Calculated properties

We ran GFN1-xTB (tight binding) on BiTe (P-3m1) and found that its C$_{44}$ is 57.87 GPa and its Hill-averaged Poisson ratio is 0.334. When β-Zr$_2$N$_2$S is calculated with DFT-r2SCAN, the electron band mass is 0.43 m_e. We ran GFN1-xTB (tight binding) on TiS3 (P21/m) (+1.5% biaxial strain in the (001) plane) and found that its volume is 17 Å3/atom. Experimentally, unstrained TiS3 (P21/m) has a volume of 18.12 Å³/atom (293 K, diffraction). When NiPd$_3$Co$_4$ (Amm2) (biaxial ε$_∥$ = -3%, (001) plane) is calculated with PET-OMat-S (machine-learned potential), the elastic strain energy is 21.27 meV per atom and the mean in-plane stress σ$_∥$ (positive = tensile) is -8.802 GPa.